First-principles data

| crystal | symmetry | system | observed | theory | volume [A^3/atom] |
|---|---|---|---|---|---|
| HfS2 | P-3m1 | - | - | DFT (r2SCAN) | 23.6 |
| wurtz-stannite Li$_2$CdSnS$_4$ | - | - | volume = 22.48 Å³/atom (296 K, diffraction) | DFT (r2SCAN) | 22.8 |
| Dy$_6$Ni$_2$Sn | Immm, orthorhombic | - | - | r2SCAN+rVV10 | 24.7 |
| LiRhSn$_4$ | I4/mcm, tetragonal | - | volume = 20.55 Å³/atom (diffraction) | r2SCAN+rVV10 | 20.6 |
| Rb$_{16}$K$_7$NaRh$_8$Cl$_{48}$ | P-3m1, trigonal | - | - | HSEsol | 31.7 |
| Bi7VSb24S48 | Cm | - | - | r2SCAN+rVV10 | 24.8 |
| Ba$_3$Cu$_2$O$_5$ | Immm, orthorhombic | - | - | DFT (r2SCAN) | 16.2 |
| Co$_3$Ga | Fm-3m, cubic | - | - | DFT (r2SCAN) | 11.4 |
| Y$_5$In$_2$O$_2$ | Imma, orthorhombic | - | - | DFT (r2SCAN) | 23.7 |
| Hf$_4$MoIr$_3$ | I4/mmm, tetragonal | - | - | DFT (r2SCAN) | 17.4 |
| Ca$_2$ZnN | Cmcm, orthorhombic | - | - | DFT (r2SCAN) | 20.4 |
| L12 CrPt3 | Pm-3m | - | volume = 14.52 Å³/atom (diffraction) | DFT (r2SCAN) | 14.8 |
| YSc3O6 | Ia-3 | - | - | hybrid DFT (HSE06) | 12.6 |
| Cu8Au(BC4N4)7(CN)4 | P-42m | - | - | DFT (r2SCAN) | 15.8 |
| SrGe$_3$ | P6$_3$/mmc, hexagonal | - | - | DFT (r2SCAN) | 23.6 |
| RbZn$_4$P$_3$ | P4/mmm, tetragonal | - | volume = 20.74 Å³/atom (200 K, diffraction) | DFT (r2SCAN) | 20.6 |
| Ba$_{24}$RhMo$_7$O$_{48}$ | P-1, triclinic | - | - | DFT (r2SCAN) | 16.1 |
| BaZnOTe | Cmcm, orthorhombic | - | - | DFT (r2SCAN) | 23.7 |
| Ni$_3$Cu$_4$Zn | C2/m, monoclinic | - | - | DFT (r2SCAN) | 11.2 |
| Zr$_2$TaC$_3$ | Pnma, orthorhombic | - | - | DFT (r2SCAN) | 12.3 |
| Ni$_{48}$SiB$_{15}$ | Cm, monoclinic | spin polarisation off | - | DFT (r2SCAN) | 9.3 |
| inverse spinel NiFe$_2$O$_4$ | P4$_1$22, tetragonal | - | - | r2SCAN+rVV10 | 10.1 |
| Y$_3$Pt$_2$Ga$_9$ | Immm, orthorhombic | - | - | r2SCAN+rVV10 | 18.1 |
| Ca$_3$(BO$_3$)$_2$ | R-3c, rhombohedral | - | volume = 11.59 Å³/atom (diffraction) | DFT (r2SCAN) | 11.5 |